Computed values

| compound | symmetry | case | method | remark | result | lab value |
|---|---|---|---|---|---|---|
| CoAlF₆ | #148 | - | r2SCAN | - | formation energy -3.0 eV/atom | - |
| SnSb₃ | #166 | Al replacing Sb, 1 in 24 | r2SCAN | - | substitution energy 0.7 eV | - |
| La₂Cu₄Ge₃As | #99 | Si replacing Ge (site 1 of 3), 1 in 9 | HSE06 | - | substitution energy 0.0 eV | - |
| scandium antimonide | #194 | neutral Sc on the Sb site (site 2 of 2), 32-atom cell, Sb-rich | PBEsol | - | formation energy 5.9 eV | - |
| Ti₃Co₂Ni₂Zn | #8 | - | PBEsol | - | net magnetic moment 0.0 μB/atom | - |
| In3GaAl2N6 | C2 | - | PBEsol | - | hole mass (harmonic mean over directions) 0.331 m_e; shear modulus (Hill average) 77.65 GPa; Young's modulus (Hill average) 201.1 GPa; Poisson's ratio (Hill average) 0.295; Vickers hardness (empirical estimate) 11.73 GPa | - |
| B2 cobalt aluminide | - | Li replacing Co, 1 in 16 | r2SCAN | - | lattice constant a 2.830 Å; mean distance from the doped site to its 8 nearest neighbours 2.464 Å; change in volume per atom 0.864 % | - |
| (110)-oriented ScAuAg surface | #107 | 5.0 Å film | PET-OMat-S (machine-learned potential) | - | surface energy 1.0 J/m2 | - |
| (110)-oriented TiRhCu surface | #107 | 11.1 Å film | r2SCAN | - | work function 4.5 eV | - |
| Ir₂Cu₂S₅O | #1 | - | SevenNet-l3i5 (machine-learned potential) | - | formation energy -0.2 eV/atom | - |
| Ca₂Au₃InAl₄ | #115 | Hg replacing In, 1 in 4 | OFR2 | doubtful: it includes the strain energy of another functional's geometry | substitution energy 0.1 eV | - |
| Sc₂Pt₅Zn | - | (100) thin film, about 8 Å thick (on the ordered crystal's own axes), with Pd for the outermost Pt | r2SCAN | - | density of states within about 0.2 eV of the Fermi level 0.372 states/eV per atom | - |
| Sc₅Co₂Ag | #69 | - | r2SCAN | - | density of states within about 0.4 eV of the Fermi level 0.946 states/eV per atom | - |
| La₄Pt₃Ni | #25 | neutral Ni interstitial, 32-atom cell | PBEsol | - | density of states within about 0.4 eV of the Fermi level 0.717 states/eV per atom | - |
| RbGaP | C2/m | - | HSE06 | - | lattice constant a 10.63 Å; lattice constant b 3.983 Å; lattice constant c 8.425 Å; density 3.990 g/cm³; mean distance to the nearest neighbour 2.701 Å; β of the conventional cell 119.7 ° | - |
| Hf8C3N3S2 | P-3m1 | neutral C-on-S antisite, 48-atom cell, from the pure elements | mBEEF | doubtful: it includes the strain energy of another functional's geometry | formation energy 2.0 eV | - |
| cubic hafnium(IV) nitride | - | - | PBEsol | - | lattice constant a 6.652 Å | a = 6.702 Å (powder) |
| MgSnFeF6 | C2 | (100) surface, 7.9 Å film | HSE06 | - | largest spin moment on one atom 3.556 μB | - |
| Rb₃NbSeSTe₂ | #8 | - | HISS | - | longitudinal speed of sound in a polycrystal 2.304 km/s; transverse speed of sound in a polycrystal 1.187 km/s; elastic Debye temperature 115.8 K | - |
| CdZn₃S₂Se₂ | #8 | - | HSE06 | - | calculated band gap 2.3 eV | - |
| (101)-oriented V₈Sn surface | #139 | 11.5 Å film | HISS | - | calculated band gap 0.0 eV | - |
| (112̄0)-oriented In₅N₃P₂ surface | #160 | 7.5 Å film | r2SCAN | - | mean distance to the nearest neighbour 2.231 Å; distance between the film's outermost nuclei 7.038 Å; shortest distance between two atoms 2.072 Å | - |
| tantalum carbide | #139 | under -1.6% of biaxial strain in the (001) plane | PBEsol | - | density of states within about 0.4 eV of the Fermi level 0.301 states/eV per atom | - |
| Rb₂NaMnO₄ | #11 | Tc replacing Mn, 1 in 4 | r2SCAN | - | lattice constant a 5.940 Å; lattice constant b 5.991 Å; lattice constant c 7.923 Å; mean distance from the doped site to its 4 nearest neighbours 1.828 Å; change in volume per atom 1.889 % | - |
| RuGa₂ | #70 | - | r2SCAN | - | formation energy -0.4 eV/atom | formation enthalpy -123 kJ/mol (powder, high-temperature direct synthesis calorimetry) |
| YMn4Si2 | Cmmm | - | SCAN | - | density of states within about 0.4 eV of the Fermi level 0.618 states/eV per atom | - |
| Mg2NiSi | P63/mmc | (11-20) surface, 6.1 Å film | LDA | - | work function 4.1 eV | - |
| Sb₄S₂SeTe₃ | #8 | isolated sheet, 1 layer | PBEsol+D3(BJ) | doubtful | electron affinity 5.2 eV | - |
| (110)-oriented Ir₃Se₂Te₄ surface | #12 | 15.4 Å film | r2SCAN | - | mean distance to the nearest neighbour 2.529 Å; distance between the film's outermost nuclei 15.09 Å; shortest distance between two atoms 2.329 Å | - |
| W₂TiMoTe₈ | #156 | neutral Te-site vacancy (site 2 of 8), 36-atom cell | r2SCAN | - | density of states within about 0.4 eV of the Fermi level 0.334 states/eV per atom | - |
| TeSePtS₆ | #8 | - | AK13 | - | hole mass (harmonic mean over directions) 1.202 m_e | - |
| NbW3Se7Te | P3m1 | I substituting for Se (site 4 of 7), 1 in 21 | HSE06+D3(BJ) | - | density of states within about 0.4 eV of the Fermi level 0.171 states/eV per atom | - |